CuAu-type GaCuS2 by r²SCAN → ΔE_f -0.70 eV atom⁻¹
NdTlTe4 (P4/nbm, no. 125) by HSE06+D3 → ΔE_f -0.86 eV atom⁻¹
ordered Cd0.2Zn0.8S (P6_3mc, no. 186) by r²SCAN → ΔE_f -0.93 eV atom⁻¹
NdVO4 (I41/amd) by HSE06 → ΔE_f -3.12 eV atom⁻¹
Pd4Th3 (R-3, no. 148) by r2SCAN+rVV10 → ΔE_f -0.81 eV atom⁻¹
BeZr16BC8O6 (P2/m, no. 10), without spin polarization by r²SCAN → ΔE_f -1.61 eV atom⁻¹
ThHS (I4/mmm, no. 139) by r2SCAN+rVV10 → ΔE_f -1.39 eV atom⁻¹
Mn2SrF6 (P-31m, no. 162) by r2SCAN+U → ΔE_f -3.35 eV atom⁻¹
InZn2Zr (P4/mmm, no. 123) by r²SCAN → ΔE_f -0.36 eV atom⁻¹
SnCdLi2S4 (Pmn2_1, no. 31) by r²SCAN → ΔE_f -1.01 eV atom⁻¹
Al12TiMg16 (I-43m, no. 217) by r²SCAN → ΔE_f -0.03 eV atom⁻¹
cristobalite-like GeSe2 (I-42d, no. 122) by r2SCAN+rVV10 → ΔE_f -0.30 eV atom⁻¹ [expt.: GeSe2 (P21/c): formation enthalpy = -102 kJ/mol (by combustion calorimetry in fluorine)]
Ti5Sb (Cmmm, no. 65) by r²SCAN → ΔE_f -0.27 eV atom⁻¹
Cr7Ba8AsF40 (P1, no. 1) by r2SCAN+U → ΔE_f -3.54 eV atom⁻¹
Zr2CoCuSn2 (P-4m2) by r²SCAN → ΔE_f -0.53 eV atom⁻¹
Zr3O4Te2 (I4/mmm, no. 139) by r²SCAN → ΔE_f -2.81 eV atom⁻¹
Ga2CoHf6 (P-62m, no. 189), without spin polarization by r²SCAN → ΔE_f -0.39 eV atom⁻¹
Mg2VN3 (Cmc21) by r²SCAN → ΔE_f -1.16 eV atom⁻¹
famatinite (Cu3SbS4) by PBEsol → ΔE_f -0.26 eV atom⁻¹ [expt.: formation enthalpy = -248 kJ/mol (powder, 298 K, EMF)]
TaZrS4 (P2/m, no. 10) by optB86b-vdW → ΔE_f -1.35 eV atom⁻¹
GdBiSe3 (R3m) by r2SCAN+rVV10 → ΔE_f -1.25 eV atom⁻¹
Mn13Ge2 (P-1, no. 2) by r²SCAN → ΔE_f -0.04 eV atom⁻¹
TlTa2S4 (Imm2) by r2SCAN+rVV10 → ΔE_f -1.15 eV atom⁻¹
La2O (R-3m, no. 166) by r²SCAN → ΔE_f -1.89 eV atom⁻¹